## TiNi2Sn (Fm-3m)
DFT (LDA) results
formation energy: -0.51 eV/atom
experimental value: formation enthalpy -187 kJ/mol (298 K, direct reaction calorimetry)

## NaTl-type LiZn
DFT-PBEsol results
density of states within about 0.2 eV of the Fermi level: 0.304 states/eV per atom
mean Fermi velocity: 10.16 10⁵ m/s
Drude plasma energy (mean over directions): 7.939 eV
resistivity times mean free path, ρλ (mean over directions): 8.346 10⁻¹⁶ Ω m²